* Sc3HfC2 (space group P-3m1): r²SCAN volume 17.2 Å³ per atom
* HfV2MoO10 (space group Pmn21): G0W0@r2SCAN, before the exciton calculated band gap by G0W0, before the exciton 3.75 eV
* trizirconium tetranitride (Zr3N4) (space group P63/m), interstitial He atom (He_{i}): r²SCAN binding energy of one added He atom -0.06 eV, volume that one added He atom takes up 1.0 Å³, change of the cell's net moment with one He atom added 0.00 μB
* RbBaScWO6 (space group F-43m): r²SCAN bulk modulus 158 GPa
* realgar (As4S4) (space group P21/c): G0W0@r2SCAN (with r2SCAN's spin-orbit coupling added) calculated least direct gap by G0W0 with spin-orbit coupling 3.08 eV, calculated excess of the least direct gap over the band gap by G0W0 with spin-orbit coupling 0.13 eV
* Ca2B2S5 (space group C2/c), Fe atom occupying a B lattice site (Fe_{B}): r2SCAN, against HSE06's band edges defect's donor level, below the conduction-band bottom 3.45 eV, defect's acceptor level, above the valence-band top 1.62 eV, defect's deepest level, from the nearer band edge 1.62 eV
* SrIrGa4 (space group Pmma), elements: metals: r²SCAN energy of the cheapest swap of two unlike atoms 1.64 eV
* NbAg (space group P4/nmm): r²SCAN energy of formation 0.26 eV per atom
* alpha-diarsenic triselenide, start: r²SCAN: G0W0@r2SCAN least direct gap by G0W0 from r2SCAN 2.44 eV, excess of the least direct gap over the band gap by G0W0 from r2SCAN 0.26 eV [expt.: As2Se3 (phase not stated): smallest direct gap 2.0 eV (single crystal, 300 K, optical absorption)]
* Mg3AsN (space group Pnma): r²SCAN net moment 0.00 μB per atom
* YPt (space group P63/mmc): r²SCAN shear modulus 39 GPa, Young's modulus 103 GPa
* Li18Cd11Sn9SbHS39 (space group P1): r²SCAN energy above competing phases 28 meV/atom
* Sc7Ga(AsO4)8 (space group C2/m): r²SCAN energy of formation -2.33 eV per atom
* CaBi2O4 (space group C2/c), Pb atom occupying a Bi lattice site (Pb_{Bi}): the study of a defect (r2SCAN, along one configuration coordinate) defect's Huang-Rhys factor 16.1
* Co13Ni3 (space group Amm2): r²SCAN bulk modulus 226 GPa
* Ag7BiC32N24 (space group Cm): r2SCAN+D4 density 2.87 g/cm³, energy above competing phases 539 meV/atom
* orthorhombic MgSiN2 (space group Pna21): HSE calculated least direct gap 6.01 eV [expt.: MgSiN2 (Pna21): smallest direct gap 6.35 eV (film, optical transmittance)]
* La2Cu2O5 (space group Cmcm): r2SCAN+U+rVV10 bulk modulus 144 GPa
* ZnNi4O8 (0001) (space group R-3m): r²SCAN surface energy 0.92 J/m²
* YMgAlGeO6 (space group P21/c): r²SCAN bulk modulus 126 GPa
* Mg7Be16N15 (space group P-31m): r²SCAN density 3.02 g/cm³, energy above competing phases 51 meV/atom, cohesive energy 4.95 eV/atom
* CaPtSiO5 (space group P212121): r²SCAN bulk modulus 125 GPa
* tungstia (WO3) (space group Pnma): HSE energy of formation -2.12 eV per atom [expt.: WO3 (P21/c): formation enthalpy -842.91 kJ/mol (single crystal, 298.15 K, bomb calorimetry)]
* Sc2Ga5Te2 (space group I4/mmm): r²SCAN calculated band gap 0.00 eV